First-principles data

Calculations on Ba2Ta15O32 (R-3) with DFT (r2SCAN) yield a V/N of 13 Å³ per atom. Experimentally, it has a volume of 12.61 Å³/atom (diffraction).
With r2SCAN+rVV10, we obtain for Ga2ZrI6 (R-3) a V/N of 38 Å³ per atom.
Calculations on ScP2Se6 (R3, #146) with r2SCAN+rVV10 yield a V/N of 26 Å³ per atom.
With DFT (r2SCAN), we obtain for CaCuP (P63/mmc, #194) a V/N of 18 Å³ per atom.
Calculations on CoTc2O8 (P-3m1) with r2SCAN+U+rVV10 yield a V/N of 15 Å³ per atom.
Calculations on YBrF2 (R-3m, #166) with r2SCAN+rVV10 yield a V/N of 17 Å³ per atom.
With r2SCAN+rVV10, we obtain for the random-alloy phase of GexCr1−xTe (x = 0.633) (R3m, #160) a V/N of 25 Å³ per atom.
Calculations on MgIn2SnAs4 (I-42m, #121) with r2SCAN+rVV10 yield a V/N of 28 Å³ per atom.
With DFT (r2SCAN), we obtain for the random-alloy phase of Si1−xSnx (x = 0.067) (Fd-3m, #227) a V/N of 21 Å³ per atom.
With r2SCAN+rVV10, we obtain for the random-alloy phase of GaSb1−xPx (x = 0.378) (F-43m, #216) a V/N of 25 Å³ per atom.
With r2SCAN+rVV10, we obtain for the random-alloy phase of SixCr1−xSe2 (x = 0.625) (P21/c, #14) a V/N of 27 Å³ per atom.
Calculations on NpS2Cl2 (C2/m, #12) with r2SCAN+rVV10 yield a V/N of 26 Å³ per atom.
Calculations on TbRh2B2C (I4/mmm, #139) with DFT (r2SCAN) yield a V/N of 12 Å³ per atom.
With r2SCAN+rVV10, we obtain for the random-alloy phase of PbxRh1−xSe (x = 0.733) (Fm-3m, #225) (remark: The cell didn't keep the structure that is given, since its atoms moved up to 1.4 Å from their sites and it was strained by 7%, so its values are those of a distorted form) a V/N of 26 Å³ per atom.
With r2SCAN+U, we obtain for FeO (C2/c, #15) a V/N of 10 Å³ per atom. In the lab, FeO (R-3m) shows a volume of 10.05 Å³/atom (10 K, diffraction).
With DFT (r2SCAN), we obtain for Lu2WO6 (P2/c, #13) a V/N of 12 Å³ per atom. When Lu2WO6 (P2/c) is measured, the volume is 11.96 Å³/atom (300 K, diffraction).